{"formula": "Na2TlNbO4", "sg": "No. 121", "xc": "evGW@r²SCAN", "computed smallest direct gap [eV]": 5.691}
{"formula": "C5H4N2O3S2", "sg": "No. 2", "case": "at 4 GPa", "xc": "r²SCAN+rVV10", "volume [Å³/atom]": 9, "experimental value": "C5H4N2O3S2 (P-1) at ambient pressure: volume 11.38 Å³/atom (293 K, diffraction)"}
{"formula": "high-temperature hexagonal BaAl2O4", "case": "-2.4% biaxial strain in the (0001) plane", "xc": "r2SCAN", "remark": "doubtful", "hole mass (harmonic mean over directions) [m_e]": 1.923}
{"formula": "Zr3PtNiAgAl3", "sg": "No. 174", "xc": "MACE-MPA-0 (machine-learned potential)", "bulk modulus [GPa]": 127}
{"formula": "ScInSe3", "sg": "No. 11", "xc": "PBEsol", "transverse speed of sound in a polycrystal [km/s]": 1.597, "elastic Debye temperature [K]": 183.9}
{"formula": "Co4AgRu5", "sg": "No. 123", "xc": "PBEsol", "remark": "without LO-TO splitting", "highest zone-center phonon frequency [cm-1]": 266}
{"formula": "ordered Si1.5Ge0.5C3", "sg": "No. 8", "case": "-1.2% uniaxial strain along [100]", "xc": "r2SCAN", "onset of strong absorption (10 per μm) [eV]": 3.790, "reflectance at 589 nm [%]": 23.38, "refractive index at 589 nm": 2.872, "extinction coefficient at 589 nm": 0.028, "refractive index at 193 nm": 3.669, "extinction coefficient at 193 nm": 1.519}
{"formula": "BaCdO2", "sg": "No. 152", "xc": "HSE06", "computed smallest direct gap [eV]": 3.024}
{"formula": "Mo2HfPtSe8", "sg": "No. 10", "case": "at 2 GPa", "xc": "vdW-DF2", "density of states within about 0.4 eV of the Fermi level [states/eV per atom]": 0.633}
{"formula": "NaCuS", "sg": "No. 194", "xc": "r²SCAN+D4", "remark": "doubtful: it includes the strain energy of another functional's geometry", "formation energy [eV/atom]": -0.8}
{"formula": "OsMn2Al3", "sg": "No. 123", "xc": "SevenNet-0 (machine-learned potential)", "shear modulus (Hill average) [GPa]": 40.19, "Young's modulus (Hill average) [GPa]": 105.8, "elastic constant C11 [GPa]": 104.3, "elastic constant C12 [GPa]": 87.26, "elastic constant C13 [GPa]": 86.97, "elastic constant C33 [GPa]": 140.8}
{"formula": "SrAl2P2", "sg": "No. 194", "xc": "r2SCAN", "bulk modulus [GPa]": 70}
{"formula": "C10Br8N2", "sg": "P21/c", "xc": "rVV10", "mean electron effective mass [m_e]": 2.02}
{"formula": "Ni3AlGa2", "sg": "No. 123", "case": "at 2.5 GPa", "xc": "r2SCAN", "lattice constant a [Å]": 2.868, "lattice constant c [Å]": 8.531, "density [g/cm³]": 8.106, "mean distance to the nearest neighbour [Å]": 2.474, "mean distance from the Ga site to its 8 nearest neighbours [Å]": 2.480}
{"formula": "Al2BAs3", "sg": "No. 44", "xc": "PET-MAD-S 1.6 (machine-learned potential)", "volume [Å³/atom]": 20}
{"formula": "Hf5Cd4Al", "sg": "No. 123", "case": "+1.5% biaxial strain in the (001) plane, other dimensions held", "xc": "r2SCAN", "density of states within about 0.2 eV of the Fermi level [states/eV per atom]": 0.856, "energy relative to the unstrained cell [meV/atom]": 6.182, "mean in-plane stress, positive in tension [GPa]": 3.080}